| Formula | Space group | Functional | Remark | Result | measured |
|---|---|---|---|---|---|
| HgICl2 | P-1 | HSE | - | theoretical least direct gap 0.70 eV; theoretical band gap with spin-orbit coupling 0.65 eV; theoretical least direct gap with spin-orbit coupling 0.67 eV | - |
| BaAgSb | P-6m2 | HSE | - | theoretical least direct gap 1.42 eV; theoretical band gap with spin-orbit coupling 0.19 eV; theoretical least direct gap with spin-orbit coupling 1.30 eV | - |
| NaCd2InTe4 | I-42m | r²SCAN+rVV10 | - | theoretical least direct gap 1.38 eV; theoretical band gap with spin-orbit coupling 1.15 eV | - |
| Sr11InSb9 | Iba2 | HSE | - | theoretical least direct gap 1.48 eV; theoretical band gap with spin-orbit coupling 1.28 eV; theoretical least direct gap with spin-orbit coupling 1.37 eV | - |
| Pr2HfS5 | Pnma | HSE | 4f levels left out | theoretical least direct gap 1.79 eV; theoretical band gap with spin-orbit coupling 1.76 eV; theoretical least direct gap with spin-orbit coupling 1.76 eV | - |
| Na2CeCuCl8 | P-1 | r²SCAN+U+rVV10 | - | theoretical least direct gap 1.14 eV | - |
| C12H12CaN2O8 | P21/c | HSE | - | theoretical least direct gap 3.93 eV; theoretical band gap with spin-orbit coupling 3.89 eV | - |
| Li2O2 | P-6m2 | HSE | - | theoretical least direct gap 4.50 eV; theoretical band gap with spin-orbit coupling 3.91 eV | Li2O2 (P63/mmc): optical gap 3.0 eV (powder, 295 K, UV/Vis diffuse reflectance) |
| Cm3SbO7 | Cmcm | r²SCAN | - | theoretical least direct gap 2.34 eV | - |
| Y4Ga2O9 | P21/c | HSE | - | theoretical least direct gap 5.34 eV; theoretical band gap with spin-orbit coupling 5.34 eV | - |
| RhAsTe | Pca21 | HSE | - | theoretical least direct gap 1.37 eV; theoretical band gap with spin-orbit coupling 0.87 eV; theoretical least direct gap with spin-orbit coupling 1.27 eV | - |
| Ba2MgIn2As4 | C2/m | HSE | - | theoretical least direct gap 1.17 eV; theoretical band gap with spin-orbit coupling 0.63 eV | - |
| Cs3Br2Cl | Immm | HSE | - | theoretical least direct gap 5.63 eV; theoretical band gap with spin-orbit coupling 5.49 eV; theoretical least direct gap with spin-orbit coupling 5.49 eV | - |
| Fr2RbYbCl6 | Fm-3m | HSE | - | theoretical least direct gap 3.92 eV | - |
| KLi2PSe4 | I-42m | HSE | - | theoretical least direct gap 2.31 eV; theoretical band gap with spin-orbit coupling 2.26 eV | - |
| NH4LiBeF4 | Pna21 | HSE | - | theoretical least direct gap 9.10 eV; theoretical band gap with spin-orbit coupling 9.10 eV | - |
| Na3Pr2TmSe6 | C2/m | r²SCAN+rVV10 | 4f levels left out | theoretical least direct gap 2.44 eV | - |
| RbY(TeO3)2 | Pnma | HSE | - | theoretical least direct gap 4.29 eV; theoretical band gap with spin-orbit coupling 4.28 eV; theoretical least direct gap with spin-orbit coupling 4.28 eV | - |
| Na2AgScF6 | R3 | HSE | - | theoretical least direct gap 5.36 eV; theoretical band gap with spin-orbit coupling 5.14 eV | - |
| Eu2YTaO6 | P21/c | HSE | - | theoretical least direct gap 2.12 eV; theoretical band gap with spin-orbit coupling 1.82 eV | - |
| BiZnCrO5 | P21/c | HSE | - | theoretical least direct gap 2.10 eV; theoretical band gap with spin-orbit coupling 1.98 eV | - |
| Rb3ThF7 | Cm | HSE | - | theoretical least direct gap 8.03 eV; theoretical band gap with spin-orbit coupling 7.72 eV; theoretical least direct gap with spin-orbit coupling 7.76 eV | - |
| Ba3Cr2S6 | R-3c | HSE | - | theoretical least direct gap 2.18 eV | - |
| CuCdCl4·4H2O | P-1 | HSE | - | theoretical least direct gap 3.61 eV | - |